| crystal | space group | system | method | remark | result | expt. |
|---|---|---|---|---|---|---|
| 2H-WSe2 | P63/mmc | -3% uniaxial strain along [0001] | PET-OMAD-S+D3(BJ) (machine-learned potential) | - | mean κ_lat (T = 300 K) 41.66 W/(m·K); in-plane (⊥ c) lattice thermal conductivity at 300 K 57.75 W/(m·K); phonon thermal conductivity along the c-axis at 300 K 9.489 W/(m·K); directionally averaged lattice thermal conductivity at 300 K without isotope scattering 45.91 W/(m·K) | unstrained WSe2 (P63/mmc): thermal conductivity = 2.45 W/(m K) (along c, 295 K, time-domain thermoreflectance), thermal conductivity = 40 W/(m K) (in the basal plane, 295 K, time-domain thermoreflectance) |
| trigonal Sr2CN2F2 | P-3m1, No. 164 | - | r2SCAN meta-GGA | doubtful: two programs disagree under PBEsol | mean κ_lat (T = 300 K) 5.604 W/(m·K); phonon thermal conductivity along the c-axis at 300 K 3.703 W/(m·K); directionally averaged lattice thermal conductivity at 300 K without isotope scattering 5.615 W/(m·K) | - |
| Mg4ZnO5 | R-3m | at 6 GPa | r2SCAN meta-GGA | - | mean κ_lat (T = 300 K) 19.98 W/(m·K); in-plane (⊥ c) lattice thermal conductivity at 300 K 24.41 W/(m·K); phonon thermal conductivity along the c-axis at 300 K 11.12 W/(m·K); directionally averaged lattice thermal conductivity at 300 K without isotope scattering 21.44 W/(m·K) | - |
| trigonal Ga2AlAs3 | P3m1, No. 156 | 2 GPa | PET-MAD-S 1.6+D3(BJ) (machine-learned potential) | - | mean κ_lat (T = 300 K) 37.79 W/(m·K); in-plane (⊥ c) lattice thermal conductivity at 300 K 40.04 W/(m·K); phonon thermal conductivity along the c-axis at 300 K 33.28 W/(m·K); directionally averaged lattice thermal conductivity at 300 K without isotope scattering 38.36 W/(m·K) | - |
| tetragonal MgZnS2 | I-42d, No. 122 | - | PET-OMAD-S+D3(BJ) (machine-learned potential) | - | mean κ_lat (T = 300 K) 12.81 W/(m·K); in-plane (⊥ c) lattice thermal conductivity at 300 K 12.82 W/(m·K); phonon thermal conductivity along the c-axis at 300 K 12.79 W/(m·K); directionally averaged lattice thermal conductivity at 300 K without isotope scattering 13.18 W/(m·K) | - |
| trigonal MgZnSe2 | P3m1, No. 156 | 3 GPa | PET-MAD-S 1.6 (machine-learned potential) | - | mean κ_lat (T = 300 K) 14.79 W/(m·K); in-plane (⊥ c) lattice thermal conductivity at 300 K 15.42 W/(m·K); phonon thermal conductivity along the c-axis at 300 K 13.52 W/(m·K); directionally averaged lattice thermal conductivity at 300 K without isotope scattering 15.78 W/(m·K) | - |
| tetragonal ScAl4N5 | I-4m2, No. 119 | -1.5% axial strain in the [100] direction | PET-MAD-S 1.6+D3(BJ) (machine-learned potential) | - | mean κ_lat (T = 300 K) 110.0 W/(m·K); in-plane (⊥ c) lattice thermal conductivity at 300 K 141.4 W/(m·K); directionally averaged lattice thermal conductivity at 300 K without isotope scattering 110.1 W/(m·K) | - |
| wurtzite zinc telluride | P6_3mc, No. 186 | [1-100]–[11-20] shear strain: +2.25% | r2SCAN meta-GGA | - | mean κ_lat (T = 300 K) 15.52 W/(m·K); in-plane (⊥ c) lattice thermal conductivity at 300 K 15.72 W/(m·K); phonon thermal conductivity along the c-axis at 300 K 15.10 W/(m·K); directionally averaged lattice thermal conductivity at 300 K without isotope scattering 16.09 W/(m·K) | unstrained ZnTe (cubic, F-43m): thermal conductivity = 0.18 W/(cm K) (300 K) |
| rock salt gallium(III) nitride | - | +1% axial strain in the [001] direction | PET-MAD-S 1.6 (machine-learned potential) | - | mean κ_lat (T = 300 K) 11.02 W/(m·K); in-plane (⊥ c) lattice thermal conductivity at 300 K 11.18 W/(m·K); phonon thermal conductivity along the c-axis at 300 K 10.70 W/(m·K); directionally averaged lattice thermal conductivity at 300 K without isotope scattering 11.08 W/(m·K) | GaN (P63mc): thermal conductivity = 2 W/(cm K) (single crystal, 1e+18 carriers per cm³, in the basal plane, 298 K, n-type, laser flash), thermal conductivity = 2 W/(cm K) (single crystal, 1e+18 carriers per cm³, along c, 298 K, n-type, laser flash); unstrained GaN (P63mc): thermal conductivity = 2 W/(cm K), or 200 W/(m K) (300 K) |
| trigonal B2AsP | P3m1, No. 156 | superlattice with a 2 + 2 repeat | r2SCAN meta-GGA | - | mean κ_lat (T = 300 K) 314.8 W/(m·K); in-plane (⊥ c) lattice thermal conductivity at 300 K 405.1 W/(m·K); phonon thermal conductivity along the c-axis at 300 K 134.2 W/(m·K); directionally averaged lattice thermal conductivity at 300 K without isotope scattering 336.8 W/(m·K) | - |
| trigonal MgCdSSe | P3m1, No. 156 | (0001) biaxial strain, ε = -0.5% | PET-OMAD-S (machine-learned potential) | - | mean κ_lat (T = 300 K) 7.714 W/(m·K); in-plane (⊥ c) lattice thermal conductivity at 300 K 8.363 W/(m·K); phonon thermal conductivity along the c-axis at 300 K 6.416 W/(m·K); directionally averaged lattice thermal conductivity at 300 K without isotope scattering 7.934 W/(m·K) | - |
| trigonal AlBP2 | P3m1, No. 156 | - | PET-OMAD-S (machine-learned potential) | - | mean κ_lat (T = 300 K) 58.38 W/(m·K); in-plane (⊥ c) lattice thermal conductivity at 300 K 61.33 W/(m·K); phonon thermal conductivity along the c-axis at 300 K 52.49 W/(m·K); directionally averaged lattice thermal conductivity at 300 K without isotope scattering 59.28 W/(m·K) | - |
| tetragonal In4N2PAs | I-42m, No. 121 | - | PET-OMAD-S (machine-learned potential) | metallic, and in good metals electrons carry most of the heat; the lattice part leaves out scattering by electrons, so may be too high | mean κ_lat (T = 300 K) 16.08 W/(m·K); in-plane (⊥ c) lattice thermal conductivity at 300 K 17.85 W/(m·K); phonon thermal conductivity along the c-axis at 300 K 12.54 W/(m·K); directionally averaged lattice thermal conductivity at 300 K without isotope scattering 16.11 W/(m·K) | - |
| zinc blende indium(III) antimonide | F-43m, No. 216 | +1.2% axial strain in the [001] direction | DFT (PBEsol) | - | mean κ_lat (T = 300 K) 13.93 W/(m·K); in-plane (⊥ c) lattice thermal conductivity at 300 K 13.86 W/(m·K); phonon thermal conductivity along the c-axis at 300 K 14.06 W/(m·K); directionally averaged lattice thermal conductivity at 300 K without isotope scattering 14.01 W/(m·K) | InSb (F-43m): thermal conductivity = 0.16 W/(cm K) (300 K, lattice part, n-type); unstrained InSb (F-43m): thermal conductivity = 0.17 W/(cm K), or 17 W/(m K) (273 K); unstrained InSb (zincblende, F-43m): thermal conductivity = 17 W/(m K) (298 K) |
| ZnAl2Se4 | P-42m | - | r2SCAN meta-GGA | - | mean κ_lat (T = 300 K) 11.70 W/(m·K); in-plane (⊥ c) lattice thermal conductivity at 300 K 12.97 W/(m·K); phonon thermal conductivity along the c-axis at 300 K 9.139 W/(m·K); directionally averaged lattice thermal conductivity at 300 K without isotope scattering 12.34 W/(m·K) | - |
| TiPtSi | F-43m | +1% biaxial strain in the (001) plane | PET-MAD-S 1.6 (machine-learned potential) | - | mean κ_lat (T = 300 K) 34.43 W/(m·K); in-plane (⊥ c) lattice thermal conductivity at 300 K 34.71 W/(m·K); phonon thermal conductivity along the c-axis at 300 K 33.87 W/(m·K); directionally averaged lattice thermal conductivity at 300 K without isotope scattering 35.68 W/(m·K) | - |